Task: estimate the r²SCAN result for the (201) surface of LuYO2(O2) (Cm).
Answer: surface energy 1.1 J/m²

Q: What does r²SCAN give for Chevrel-phase SnMo$_6$S$_8$?
A: The volume is 19 Å³ per atom.
In the lab, it shows a volume of 18.54 Å³/atom (diffraction).

Task: estimate the r2SCAN+rVV10 result for LiNiGa2 (Fm-3m).
Answer: net magnetic moment 0.0 μB per atom

Q: What does r²SCAN give for Al$_4$TeS$_8$ (#216)?
A: The net magnetic moment is 0.0 μB per atom.

Q: What does r2SCAN+U give for MnPtO$_4$ (#13)?
A: The net magnetic moment is 0.0 μB per atom.

Q: What does r²SCAN give for MgZnMnTi$_3$O$_8$ (#160)?
A: The formation energy is -2.8 eV per atom.

Q: What does r2SCAN+rVV10 give for Bi8Se (P-3m1)?
A: The width of the hyperbolic range of photon energy is 0.00 eV, the chroma C* is 1, the lightness L* is 95, the redness a* is -1, the yellowness b* is 0.0 and the least plasma energy over polarisations is 6.80 eV.

Q: What does r²SCAN give for Ta$_2$Nb$_6$B (#63)?
A: The volume is 16 Å³ per atom.

Task: estimate the r²SCAN result for MoO2F2 (R3c).
Answer: net magnetic moment 0.0 μB per atom

Task: estimate the r²SCAN result for Sc$_2$Ga$_3$HO$_6$F (#10).
Answer: shear modulus 28 GPa and Young's modulus 70 GPa

Q: What does PBEsol give for Sr$_3$Y$_3$N$_5$ (#8)?
A: The formation energy is -1.2 eV per atom.

Task: estimate the r2SCAN+rVV10 result for GeP3 (R-3m).
Answer: density 3.86 g/cm³, energy above competing phases 19 meV/atom, cohesive energy 3.67 eV/atom and states at Fermi level 0.20 per eV per atom

Q: What does Boltzmann equation in PET-MAD, on a structure that the potential relaxed and DFT didn't give for Ba$_4$Ru$_2$O$_9$ (#194) (temperature: 300)?
A: The mean lattice thermal conductivity at 300 K by the Boltzmann equation in a learned potential is 1.15 W/(m K), the lattice thermal conductivity in its best direction at 300 K by the Boltzmann equation in a learned potential is 1.24 W/(m K), the lattice thermal conductivity in its worst direction at 300 K by the Boltzmann equation in a learned potential is 0.97 W/(m K), the ratio of the best direction's lattice thermal conductivity to the worst's at 300 K by the Boltzmann equation in a learned potential is 1.27, the mean lattice thermal conductivity with one isotope of each element at 300 K by the Boltzmann equation in a learned potential is 1.18 W/(m K) and the mean width of the phonons, as a share of their frequency, at 300 K by the Boltzmann equation in a learned potential is 4.51 %.

Q: What does r2SCAN's bands fitted to HSE06's (with spin-orbit coupling) give for SbAsTe$_3$ (#12) (temperature: 600, bands: hse06, carriers: electrons, doping: 19)?
A: The band gap of the bands used, in HSE06 with spin-orbit coupling is 0.35 eV.

Q: What does r2SCAN+rVV10 give for La$_8$Mg$_2$P$_3$S$_6$ (#10)?
A: The shear modulus is 46 GPa and the Young's modulus is 116 GPa.

Q: What does r²SCAN give for HgS (Pnma) (temperature: 600, carriers: electrons, doping: 19)?
A: The ratio of the best axis's peak power factor with electrons at 600 K by AMSET to the worst axis's at that doping is 9.6, the peak figure of merit with electrons at 600 K for an assumed lattice is 0.48, the electrons' deformation potential is 2.2 eV, the electronic permittivity, as AMSET was given it is 6.3, the static permittivity, as AMSET was given it is 14.2 and the polar phonon's effective energy is 18 meV.

Task: estimate the G0W0 with the Bethe-Salpeter equation (from r2SCAN) result for Tl$_2$ZrTa$_2$WO$_{11}$ (#2) (remark: estimated for the indirect exciton, with the direct one at 2.97 eV).
Answer: calculated optical gap by G0W0 and the Bethe-Salpeter equation 2.88 eV

Task: estimate the r2SCAN+U result for rhombohedral BiFeO$_3$ (#161).
Answer: shear modulus 45 GPa and Young's modulus 118 GPa

Task: estimate the r²SCAN result for Y$_2$Sc$_4$Si$_6$O$_{21}$ (#5).
Answer: net magnetic moment 0.0 μB per atom

Q: What does r2SCAN+U give for Ta$_3$V$_5$O$_{20}$ (#1) (remark: without LO-TO splitting)?
A: The highest zone-center phonon frequency is 1026 cm⁻¹.

Task: estimate the HSE06 result for BeI$_2$ (#43) (temperature: 300).
Answer: lattice thermal conductivity along c at 300 K by the Boltzmann equation in HSE06 0.29 W/(m K)

Task: estimate the HSE06 result for BaSrAlTaO6 (F-43m) (temperature: 300).
Answer: lattice thermal conductivity along c at 300 K by the Boltzmann equation in HSE06 7.09 W/(m K)

Task: estimate the r²SCAN result for a (11$\bar{2}$0)-oriented surface of Bi$_4$CuGeIr$_7$Te$_3$Se$_8$ (#146) (remark: may be polar).
Answer: surface energy 1.0 J/m²

Q: What does full matrix elements in PBEsol, on HSE06's bands give for MgHgO2 (R-3m) (carriers: electrons) (remark: not converged)?
A: The electron mobility from full matrix elements is 160 cm²/(V s).